First-principles data

We ran r2SCAN on Cs6Cr5S8 [Cm] and found that its volume per atom is 32.0 A^3/atom.
When FePO4 [Pbca] is calculated with r2SCAN+U, the volume per atom is 15.9 A^3/atom. Experimentally, it has a volume of 15.67 Å³/atom (295 K, diffraction).
When Li4Si [P-3m1] is calculated with HSE06, the volume per atom is 18.9 A^3/atom.
When BaMg2F6 [Fd-3m] is calculated with r2SCAN, the volume per atom is 13.8 A^3/atom.
When LaMgPtSn [F-43m] is calculated with PBE, the volume per atom is 22.8 A^3/atom.
When Au3NbTe4 [P-42m] is calculated with r2SCAN+rVV10, the volume per atom is 27.9 A^3/atom.
We ran PBEsol on KLaHf2S6 [C2/m] and found that its volume per atom is 29.2 A^3/atom.
We ran PBE on TbCuAs2 [P4/nmm] and found that its volume per atom is 19.0 A^3/atom. Experimentally, TbCuAs2 (P4/nmm) has a volume of 18.83 Å³/atom (293 K, diffraction).
We ran r2SCAN+U on Cu4Co5O9 [Cm] and found that its volume per atom is 9.8 A^3/atom.
We ran r2SCAN on AgSO4 [Ibam] and found that its volume per atom is 13.7 A^3/atom.
When Sr3GdMn2O8 [Amm2] is calculated with r2SCAN, the volume per atom is 12.8 A^3/atom.
We ran r2SCAN+rVV10 on LaAuO2 [Pmmn] and found that its volume per atom is 17.1 A^3/atom.
We ran r2SCAN+rVV10 on K2Pb2TeSe2 [Fdd2] and found that its volume per atom is 32.2 A^3/atom.
When InAlSiS4 [I-4] is calculated with r2SCAN, the volume per atom is 25.6 A^3/atom.
When CoMo2N3 [P-31m] is calculated with r2SCAN, the volume per atom is 9.7 A^3/atom.
When AgInSiTe4 [I-4] is calculated with HSE06+D3, the volume per atom is 29.9 A^3/atom.
We ran HSE06 on hexagonal SmMnO3 and found that its volume per atom is 13.1 A^3/atom. When SmMnO3 (Pnma) is measured, the volume is 11.66 Å³/atom (296 K, diffraction).
We ran r2SCAN on ScRhSi [P-62m] and found that its volume per atom is 15.7 A^3/atom.
We ran HSE06 on Ag3F2 [P6_3/mcm] and found that its volume per atom is 15.3 A^3/atom.
We ran r2SCAN on Rb2OsSbO6 [Fm-3m] and found that its volume per atom is 12.7 A^3/atom.
We ran r2SCAN on Ta3Ni3Si2B [P-62m] and found that its volume per atom is 12.6 A^3/atom.
We ran r2SCAN on Fe2Mo3N6 [P-31m] and found that its volume per atom is 10.2 A^3/atom.
We ran r2SCAN on CuGe2P3 [Cc] and found that its volume per atom is 19.1 A^3/atom.
We ran r2SCAN+rVV10 on Na3GeSe3 [P21/c] and found that its volume per atom is 25.1 A^3/atom.
When Mn2Ir [I4_1/amd] is calculated with r2SCAN, the volume per atom is 13.8 A^3/atom.
We ran r2SCAN+D4 on P2S2F3 [Cm] and found that its volume per atom is 19.3 A^3/atom.
We ran r2SCAN+U on Ra2CoF6 [I4/mmm] and found that its volume per atom is 16.0 A^3/atom.
We ran r2SCAN on Ag5Lu2O6 [P-31m] and found that its volume per atom is 14.7 A^3/atom.
We ran r2SCAN on NaBiO3 [Pnna] and found that its volume per atom is 13.9 A^3/atom. Experimentally, NaBiO3 (R-3) has a volume of 14.31 Å³/atom (diffraction).
When double perovskite Bi2FeCrO6 is calculated with r2SCAN+rVV10, the volume per atom is 12.0 A^3/atom.
We ran r2SCAN on Sr2Sb [P4/nmm] and found that its volume per atom is 37.4 A^3/atom. Experiment gives Sr2Sb (I4/mmm) a volume of 36.29 Å³/atom (diffraction).
When Na4Bi2HgO8 [P-1] is calculated with r2SCAN, the volume per atom is 14.5 A^3/atom.